DFT results

formula	symmetry	case	method	remark	result	measured
Bi3Se4	R-3m, no. 166	[0001] axis strained uniaxially by -1%	GFN1-xTB (tight binding)	doubtful: it relaxed to a cell whose proportions differ from the given one's by over 8%	strain energy 0.179 meV atom⁻¹; σ_uniaxial (tensile > 0) -0.258 GPa	-
L10 manganese aluminum	-	-	MACE-MPA-0 (machine-learned potential)	doubtful: it relaxed to a cell whose proportions differ from the given one's by over 8%	bulk modulus B0 146 GPa	-
C14H10	P21, no. 4	external pressure of 2 GPa	vdW-DF3-opt1	-	calculated Eg 2.6 eV	-
zinc tin antimonide	I-42d, no. 122	[100] axis strained uniaxially by +3%	LDA	-	volume per atom 30 Å³/atom	-
Fe2CuSe4	C2/m, no. 12	-	PBEsol	-	calculated density 7.180 g/cc; average distance from each atom to its closest neighbor 2.372 Å; lattice parameter a 12.42 Å; unit-cell parameter b 3.520 Å; lattice constant c 5.858 Å; lattice parameter β (conventional cell) 117.5 °	-
NiPt2Fe3	C2/m, no. 12	external pressure of 6 GPa	HSE12s	-	net spin moment 1.9 Bohr magnetons per atom	-
NbWB2	P1	P1 order with 55% unlike pairs	r2SCAN	-	enthalpy of formation -0.6 eV per atom	-
PdNi4FeSb	P4/mmm, no. 123	-	r2SCAN	-	enthalpy of formation -0.1 eV per atom	-
Ge4SSe2Te	P2/m, no. 10	external pressure of 1.5 GPa	r2SCAN	-	longest S–neighbour distance in the first coordination sphere 2.773 Å; volume change -2.314 %	-
Sn2SeTe	-	2D sheet	LDA	-	harmonic mean of the directional hole effective masses 0.086 m_e	-
Cs2RuF6	P-3m1	-	PBEsol	-	C44 8.39 GPa; maximum atom-resolved spin moment 1.258 Bohr magnetons; Poisson's ratio (Voigt–Reuss–Hill average) 0.314; longitudinal acoustic velocity (polycrystalline average) 2.670 km s⁻¹; aggregate shear-wave velocity VS 1.391 km s⁻¹; Debye temperature from elastic wave velocities 175.4 K	-
Sn3VTi4	I4/mmm, no. 139	-	optB88-vdW	-	N(E) within ~0.2 eV of EF 0.813 states/eV per atom; spin polarization P close to the Fermi level 5.05 %; maximum atom-resolved spin moment 0.511 Bohr magnetons	-
PtNbMn4C2	Immm, no. 71	-	PBEsol+DMFT	-	maximum dynamically screened moment of a d shell in the paramagnetic state 0.588 Bohr magnetons; largest instantaneous d-electron local moment 2.041 Bohr magnetons; quasiparticle mass renormalization 1.626	-
Pt2GeSn	Amm2, no. 38	-	HSE06	doubtful: it includes the strain energy of another functional's geometry	ΔE relative to the Pmmn configuration 34.74 meV atom⁻¹	-
fergusonite LuNbO4	C2/c	-	r2SCAN	-	E_onset (α = 10 μm⁻¹) 4.556 eV; power reflection coefficient at 589 nm 15.31 %; index of refraction n for 589 nm light 2.285; absorption index k at 589 nm 0.000; index of refraction n for 193 nm light 2.426; absorption index k at 193 nm 0.891	-
cubic double perovskite CdWSr2O6	-	-	SevenNet-l3i5 (machine-learned potential)	-	volume per atom 15 Å³/atom	-
VLaSrO4	Cmcm, no. 63	-	BLYP	doubtful: it includes the strain energy of another functional's geometry	ΔE relative to the I4mm configuration 2.895 meV atom⁻¹	-
Fe2Sr2OSe2F2	I4/mmm, no. 139	spin-paired calculation	r2SCAN	-	volume per atom 16 Å³/atom	-
HfSiC2	P63mc	-	PET-OMAD-S (machine-learned potential)	-	enthalpy of formation 0.0 eV per atom	-
Fe4Pd3Pt	I4/mmm, no. 139	collinear AFM, moments changing sign from one (110) plane to the next	r2SCAN	doubtful: it includes the strain energy of another functional's geometry	energy relative to the ferromagnetically initialized state 105.4 meV per Fe atom	-
cubic titanium(IV) sulfide	-	-1% equibiaxial strain in (110)	PET-OMAD-S+D3(BJ) (machine-learned potential)	-	strain energy 1.329 meV atom⁻¹; mean in-plane stress σ∥ (positive = tensile) -1.261 GPa	-
AgMg2O6I	R3, no. 146	R3 ordering, 88% unlike pairs	r2SCAN	-	calculated density 5.453 g/cc; average distance from each atom to its closest neighbor 1.962 Å; lattice parameter a 5.268 Å; lattice constant c 28.85 Å	-
Pb5STe4	R-3m, no. 166	+2.25% biaxial strain in (11-20), no Poisson relaxation	HSE06	-	calculated Eg (direct) 1.168 eV	-
Sr2Hf2ZrO8	C2/m	-	r2SCAN	-	volume per atom 15 Å³/atom	-
ZnAg2O4	I41/a, no. 88	-	HSE06@PBE	-	calculated Eg (direct) 2.250 eV	-
AmCl2	P21/c, no. 14	-	r2SCAN	-	enthalpy of formation -2.5 eV per atom	-
Al4PAs3	Amm2, no. 38	-	PET-OMAD-S (machine-learned potential)	-	enthalpy of formation -0.5 eV per atom	-
PtCo3Pd	Imm2	on the lattice of FeCo3Pd	HSE06	-	net spin moment 1.4 Bohr magnetons per atom	-
MnMgSe2	P-4m2, no. 115	-	LDA	-	net spin moment 1.2 Bohr magnetons per atom	-
Mn2Co2Al7	C2/m	+2% biaxial strain in the (001) plane, other dimensions held	PBEsol	-	strain energy 11.09 meV atom⁻¹; mean in-plane stress σ∥ (positive = tensile) 6.463 GPa	-
LiAuBi2Se4	P2/m	-	r2SCAN	-	volume per atom 25 Å³/atom	-
hexagonal mercury(II) oxide	-	-0.75% equibiaxial strain in (10-10)	r2SCAN+D3(BJ)	-	volume per atom 16 Å³/atom	unstrained HgO (Imm2): volume = 16.13 Å³/atom (diffraction)